Simulation summary

Measurements on unstrained PbSnS2 (Pnma) find an optical gap of 1.05 eV. With r2SCAN+rVV10, we obtain for orthorhombic PbSnS2 (space group Amm2) (ε_biax = +1% in the (001) plane, all other strains zero) a computed bandgap energy of 0.9 eV.
Experiment gives MgGeO3 (Pbca) an optical gap of 5.68 eV (polycrystal, 295 K, diffuse reflectance). Calculations on CaIrO3-type MgGeO3 with N12-SX yield a computed bandgap energy of 5.2 eV.